{"formula": "antifluorite sodium telluride", "xc": "PBEsol+SOC", "electron effective mass [m0]": 0.20}
{"formula": "lithium iodide", "sg": "Fm-3m", "case": "pressure: 1 GPa", "xc": "GW (G₀W₀@PBE)", "calculated E_gap [eV]": 5.97, "observed": "LiI (NaCl structure, Fm-3m) at ambient pressure: band gap = 6.1 eV"}
{"formula": "CsCl-type CsBr", "sg": "Pm-3m", "xc": "PET-OMAD-S (machine-learned potential)", "polycrystalline shear modulus in the Voigt-Reuss-Hill approximation [GPa]": 9.08, "Hill Young's modulus EH [GPa]": 22.76, "c11 [GPa]": 30.14, "c12 [GPa]": 8.05, "c44 [GPa]": 7.96, "Poisson's ratio (Hill)": 0.254, "observed": "shear modulus = 8.8 GPa, Young's modulus = 22.2 GPa (polycrystal, 300 K, Hill average computed from single-crystal elastic constants), C11 = 30.63 GPa (CsCl type, single crystal, 298 K), C12 = 7.8 GPa (single crystal, 298 K, adiabatic), C44 = 7.5 GPa (single crystal, 293 K, ultrasonic), Poisson's ratio = 0.259 (CsCl structure, 300 K, Hill average of single-crystal constants, ultrasonic pulse)"}
{"formula": "rock-salt SrS", "sg": "Fm-3m", "case": "+2.4% uniaxial strain along [111]", "xc": "DFT-r2SCAN", "electron effective mass [m0]": 0.41}
{"formula": "TaZrSi2", "sg": "R-3m", "xc": "DFT-PBEsol", "incompressibility [GPa]": 143}
{"formula": "ZnCa2N2", "sg": "I4/mmm", "case": "pressure: 8 GPa", "xc": "DFT-PBE", "atomic volume [Å3/atom]": 15.0, "observed": "ZnCa2N2 (I4/mmm) at ambient pressure: volume = 16.26 Å³/atom (diffraction)"}
{"formula": "3C-SiC", "sg": "F-43m", "xc": "revPBE+D3(BJ)", "electron effective mass [m0]": 0.29, "observed": "electron mass = 0.31 m_e (zincblende)"}
{"formula": "γ-titanium aluminide", "case": "pressure: 4 GPa", "xc": "DFT-PBEsol", "ρ(300 K) [μΩ cm]": 18.4, "observed": "TiAl (phase not stated) at ambient pressure: resistivity = 48.5 μΩ cm (fused sample)"}
{"formula": "fcc silver", "xc": "DFT-PBEsol", "DOS near EF (about ±0.4 eV) [states/eV per atom]": 0.277, "polycrystalline shear modulus in the Voigt-Reuss-Hill approximation [GPa]": 35.59, "Hill Young's modulus EH [GPa]": 97.10, "c11 [GPa]": 144.6, "c12 [GPa]": 106.6, "c44 [GPa]": 54.09, "observed": "shear modulus = 28 GPa (fcc), Young's modulus = 75.8 GPa (fcc), C11 = 119 GPa (single crystal), C12 = 93.4 GPa (A1, single crystal, 298 K, adiabatic), C44 = 46.1 GPa"}
{"formula": "rock-salt lead telluride", "xc": "DFT (LDA)", "atomic volume [Å3/atom]": 32.2, "observed": "volume = 33.90 Å³/atom (diffraction)"}
{"formula": "cubic boron arsenide", "sg": "F-43m", "case": "pressure: 4 GPa", "xc": "GW (G₀W₀@PBE)", "calculated E_gap [eV]": 1.74, "observed": "BAs (cubic, F-43m) at ambient pressure: band gap = 1.81 eV"}
{"formula": "Au5Sn", "sg": "R32", "case": "+2.4% uniaxial strain along [0001]", "xc": "DFT-PBEsol", "DOS near EF (about ±0.2 eV) [states/eV per atom]": 0.242, "Drude plasma energy ħω_p averaged over directions [eV]": 5.859, "free-carrier plasma energy in the ab plane [eV]": 6.331, "free-carrier plasma energy in the c direction [eV]": 4.777, "bulk resistivity × MFP, directional mean [10⁻¹⁶ Ω m²]": 14.21, "resistivity–mean free path product in the basal plane [10⁻¹⁶ Ω m²]": 12.02}
{"formula": "rock-salt ZrN", "sg": "Fm-3m", "xc": "DFT-r2SCAN", "DOS near EF (about ±0.2 eV) [states/eV per atom]": 0.324, "⟨vF⟩ [10⁵ m/s]": 10.46, "Drude plasma energy ħω_p averaged over directions [eV]": 8.925, "bulk resistivity × MFP, directional mean [10⁻¹⁶ Ω m²]": 6.648, "observed": "ZrN (Fm-3m): plasma energy = 7.35 eV (film, 295 K, Drude-Lorentz fit to published optical spectra)"}
{"formula": "AlGaPSb", "sg": "Pmm2", "xc": "DFT-PBEsol", "incompressibility [GPa]": 66}
{"formula": "CuPtWTi", "sg": "P4mm", "xc": "DFT-r2SCAN", "DOS near EF (about ±0.2 eV) [states/eV per atom]": 0.955, "⟨vF⟩ [10⁵ m/s]": 2.241, "Drude plasma energy ħω_p averaged over directions [eV]": 3.482, "free-carrier plasma energy in the ab plane [eV]": 3.810, "free-carrier plasma energy in the c direction [eV]": 2.708, "bulk resistivity × MFP, directional mean [10⁻¹⁶ Ω m²]": 10.75}
{"formula": "Al2GaPAs2", "sg": "I-4m2", "xc": "DFT-PBE", "electron effective mass [m0]": 0.12}